First-principles data

1. MgHf2Pt4Zn (space group R-3m), (10-10) surface, 3.9 Å film: HISS calculated E_g 0.0 eV
2. C2 Cs1 Pt1 Rb1(11-20) surface (space group P3m1), 5.5 Å film: DFT-PBEsol calculated E_g 0.7 eV
3. Au1 Mg1 Y2(110) surface (space group P4/mmm), 7.8 Å film: HISS+SOC calculated E_g 0.0 eV
4. Au1 Nb3(110) surface (space group P4/mmm), 7.1 Å film: v2-sregTM calculated E_g 0.0 eV [experiment: bulk Au1 Nb3 (Pm-3n): band gap = 0 eV (a metal, no gap)]
5. fcc Co(111) surface, 10.0 Å film: TM calculated E_g 0.0 eV [experiment: bulk Co (A1, Fm-3m): band gap = 0 eV (metallic, no gap)]
6. Ir1 Mg1 O4(001) surface (space group P21/c), 7.5 Å film: DFT-PBEsol calculated E_g 0.0 eV
7. Co5 Fe2 Ti1(100) surface (space group I4/mmm), 3.9 Å film: DFT-r2SCAN (remark: doubtful) calculated E_g 0.0 eV
8. Cl2 I2 Mg1 Rb2(100) surface (space group I4/mmm), 5.1 Å film: mBEEF calculated E_g 4.3 eV
9. Ge1 Nb1 Ta1 (space group Pnma): PBEsol+DMFT calculated E_g 0.0 eV
10. Ni2 O7 V2 (space group C2/c): r2SCAN+rVV10 (remark: not the ground state) calculated E_g 1.4 eV
11. Ca2 Pd3(110) surface (space group Cmce), 7.0 Å film: DFT-PBEsol calculated E_g 0.0 eV
12. Au1 Sn1 Tm1 (space group F-43m): HSE03 calculated E_g 0.0 eV
13. Pd4AgSn, (100) film, about 8 Å thick (on the ordered crystal's own axes), with Ni for the outermost Pd: DFT-HSE06 calculated E_g 0.0 eV
14. F6 Tl2 Zr1(10-10) surface (space group P-3m1), 5.3 Å film: DFT-r2SCAN calculated E_g 5.8 eV
15. Ca1 Cl3 Rb1(101) surface (space group P4/mbm), 6.5 Å film: DFT-HSE06 calculated E_g 5.6 eV
16. Rb1 Se2 Sm1 (space group R-3m): DFT-r2SCAN calculated E_g 0.0 eV
17. Ba2 Bi2 S1 Y2(100) surface (space group I4/mmm), 7.7 Å film: DFT-HSE06 calculated E_g 0.0 eV
18. Ni4 Pd1(110) surface (space group I4/m), 8.0 Å film: DFT-PBEsol calculated E_g 0.0 eV
19. BaZn2AsSb (space group P4/nmm): DFT (LDA) calculated E_g 0.0 eV
20. Se3 Te1 Zn4 (space group R-3m): HSE06+D3 calculated E_g 2.2 eV
21. Lu2 Mo1 O6(101) surface (space group I-42m), 11.6 Å film: HISS calculated E_g 5.4 eV
22. Nb1 Ru1 Ta2(110) surface (space group Fm-3m), 11.3 Å film: HISS+SOC calculated E_g 0.0 eV
23. Li2TlCl3 (space group Immm), (010) surface, 12.8 Å film: DFT-HSE06 calculated E_g 4.5 eV
24. Ag1 As1 Ba1 Te3(110) surface (space group P21/m), 7.8 Å film: DFT-HSE06 calculated E_g 1.4 eV